In the lab, FeV2O4 (Fd-3m) shows a volume of 10.79 Å³/atom (diffraction). PBE+U gives orthorhombic FeV2O4 an atomic volume of 11 A^3/atom.
spin-polarised G0W0 from HSE06 predicts that KCrS2 in R-3m, #166 (start: HSE06) has a separation between the conduction band edge and the lowest unoccupied d level in G₀W₀ starting from HSE06 of 0.00 eV.